Calculated properties

MoCo2Cu in I4/mmm; TM; volume: 12 Å³/atom
ordered SrNi2Mg1.5Zn1.5 in Cmmm; AM05; volume: 18 Å³/atom
SrO4 in C2/c; PBEsol; volume: 12 Å³/atom
CaAuSb in P63mc, (10-10)-plane biaxial strain: +2.4%; r2SCAN-L; volume: 26 Å³/atom [measured: unstrained CaAuSb (P63/mmc): volume = 23.85 Å³/atom (diffraction)]
Cu9In2Ge in I4/mmm, I4/mmm-type order, 56% pairs of dissimilar atoms; PET-OMat-S (machine-learned potential); volume: 14 Å³/atom
ordered Al2Se2Te0.5S0.5 in Pmm2, (100)-plane biaxial strain: -1.5%; PBEsol; volume: 27 Å³/atom
Hf4BP3 in Pm-3m; MS1; volume: 17 Å³/atom
InSH in Pm, -1% [001] uniaxial strain; PET-MAD-S 1.6+D3(BJ) (machine-learned potential); volume: 22 Å³/atom
Ba3PbS4 in P4/mmm; r2SCAN; volume: 32 Å³/atom
TlSnBi in R3m; PBEsol; volume: 33 Å³/atom
C3H6Cl6Si3 in P-1, at 2 GPa; rVV10; volume: 15 Å³/atom [measured: C3H6Cl6Si3 (P-1) at ambient pressure: volume = 17.37 Å³/atom (293 K, diffraction)]
CsBe4As3 in P4/mmm; mBEEF; volume: 19 Å³/atom
CoP2 in Pa-3; PET-OMat-S (machine-learned potential); volume: 13 Å³/atom
MgSc4Al5 in P4/mmm, (001)-plane biaxial strain: +3%; HSE06; volume: 19 Å³/atom
FeCo7 in Fm-3m; MS-B86bl; volume: 11 Å³/atom
C7H3ClN2O2 in P-1, at a pressure of 6 GPa; HSE06+D3(BJ); volume: 10 Å³/atom [measured: C7H3ClN2O2 (P-1) at ambient pressure: volume = 12.91 Å³/atom (294 K, diffraction)]
Zn6S2Te3Se in P1, at a pressure of 4 GPa; Stillinger-Weber (force field); volume: 24 Å³/atom
Cu2As2O2SSe in P4mm; rev-vdW-DF2; volume: 14 Å³/atom
CuMgAlSe3 in Cm; r2SCAN; volume: 23 Å³/atom
Ti7Te in Fm-3m, at a pressure of 12 GPa; SevenNet-0 (machine-learned potential); volume: 16 Å³/atom
delafossite ScCuO2 in R-3m; TPSS; volume: 13 Å³/atom [measured: volume = 12.75 Å³/atom (diffraction)]
CaSnN2 in P4/nmm; r2SCAN; volume: 16 Å³/atom
V4TiC5 in R-3m, at a pressure of 1.5 GPa; GFN1-xTB (tight binding); volume: 9 Å³/atom
CdSc2O4 in P-42m; MACE-MPA-0 (machine-learned potential); volume: 17 Å³/atom
AuCu3Sn4 in P-3m1; PBEsol; volume: 19 Å³/atom
IrSeBr in Pmmn, at a pressure of 1 GPa; r2SCAN+D3(BJ); volume: 23 Å³/atom
Hf2CAs in P63/mmc, (0001)-plane biaxial strain: +1%; PBEsol+SOC; volume: 16 Å³/atom
ordered Sc0.75Al0.25N in Cmmm; PBEsol; volume: 11 Å³/atom
AgIrPt4Al8 in P2/m; r2SCAN; volume: 16 Å³/atom
La4Ga3FeO12 in P-1; r2SCAN; volume: 12 Å³/atom
Sn3SSeTe in Imm2; PET-OMAD-S (machine-learned potential); volume: 27 Å³/atom
Ca2V3O8 in C2/m, (001)-plane biaxial strain: -1.5%; SevenNet-l3i5 (machine-learned potential); volume: 12 Å³/atom